Calculated properties

MACE-MPA-0 (machine-learned potential) run on FeCo7 [P4/mmm] finished: V/N = 11 Å³/atom
MACE-MPA-0 (machine-learned potential) run on coesite (silica) (remark: without LO-TO splitting) finished: highest Γ-point phonon frequency = 1176 cm-1; vs measured: SiO2 (rutile (stishovite), P42/mnm): highest zone-centre phonon = 967 cm⁻¹ (Raman scattering)